Simulation summary

Crystal	Space group	System	Method	Remark	Result	lab value
CdH5Rb3	I4/mcm	-	r²SCAN	without LO-TO splitting	highest Γ-point phonon frequency 1432 cm^-1	-
Ga2NiRh3	Cmmm	-	SevenNet-l3i5 (machine-learned potential)	without LO-TO splitting	highest Γ-point phonon frequency 221 cm^-1	-
MnTe	F-43m	-	GGA-PBEsol	not the ground state	volume per atom 30.3 Å^3/atom	MnTe (P63/mmc): volume = 25.70 Å³/atom (300 K, diffraction)
CrSi2	Fddd	-	PET-OMat-S (machine-learned potential)	-	bulk modulus B 196 GPa	CrSi2 (P6222): bulk modulus = 172 GPa (single crystal)
O6SrV2	C2/m	+0.8% biaxial strain in the (010) plane	GGA-PBEsol	-	volume per atom 13.0 Å^3/atom	unstrained O6SrV2 (Pnma): volume = 12.49 Å³/atom (diffraction)
Te2Se	R3m	-1% biaxial strain in the (0001) plane	rev-vdW-DF2	-	strain-induced change in total energy 1.395 meV per atom; average in-plane stress (tensile positive) -0.725 GPa	-
Al4AsSb3	Pmm2	-	TASK	doubtful	directionally averaged hole effective mass (harmonic mean) 0.256 m_0	-
Cs2F6RbW	Fm-3m	-	AM05	-	density of electronic states g(E) within roughly 0.2 eV on either side of the Fermi level 1.625 states/eV per atom	-
CdTe3Zn2	Cc	+1.5% biaxial strain in the (001) plane	GGA-PBEsol	-	strain-induced change in total energy 3.790 meV per atom; average in-plane stress (tensile positive) 1.332 GPa	-
MoO3	Cc	-	PBEsol+U	-	volume per atom 13.6 Å^3/atom	MoO3 (Pnma): volume = 12.69 Å³/atom (diffraction)
CoLaNiP2	I-4m2	-1% biaxial strain in the (001) plane	r²SCAN	-	density of electronic states g(E) within roughly 0.2 eV on either side of the Fermi level 0.432 states/eV per atom; spin polarisation in the vicinity of the Fermi level 15.96 %; largest local magnetic moment (spin contribution) 1.149 μB; strain-induced change in total energy 1.683 meV per atom; average in-plane stress (tensile positive) -1.771 GPa	-
Cu2SSe3SnZn	Cm	-	rev-vdW-DF2	-	calculated energy gap 0.00 eV	Cu2ZnSn(S0.25Se0.75)4 (alloy, kesterite, I-4): optical gap = 1.1 eV (film, solar cell absorber, S/(S+Se) ratio by EDS, external quantum efficiency)